First-principles data

When beta-Li3TaO4 (C2/c, #15) is calculated with hybrid DFT (HSE06), the theoretical bandgap energy is 6.24 eV. Experiment gives Li3TaO4 (C2/c) a smallest direct gap of 4.85 eV (diffuse reflectance).
When ordered Rb0.5K0.5S (P-62m, #189) is calculated with hybrid DFT (HSE06), the theoretical bandgap energy is 2.66 eV.
When CdInAlSe4 (I-4) is calculated with DFT (r2SCAN), the theoretical bandgap energy is 1.92 eV.
We ran hybrid DFT (HSE06) on SrLaO2(O2) (Cm, #8) and found that its theoretical bandgap energy is 1.76 eV.
When rock-salt CaS (Fm-3m) is calculated with hybrid DFT (HSE06), the theoretical bandgap energy is 3.41 eV. Experiment gives it a band gap of 4.4 eV (indirect).
We ran DD-r2SCANH with spin-orbit coupling on Ag2B2Se3S (C2) and found that its theoretical bandgap energy is 2.80 eV.
We ran GW (G0W0 from HSE06) on ZnCN2 (I-42d, #122) and found that its theoretical bandgap energy is 6.03 eV. In the lab, ZnCN2 (I-42d) shows a band gap of 4.32 eV (indirect gap).
When Sc4CoGe8 (Pmm2, #25) is calculated with DFT (r2SCAN), the theoretical bandgap energy is 0.00 eV.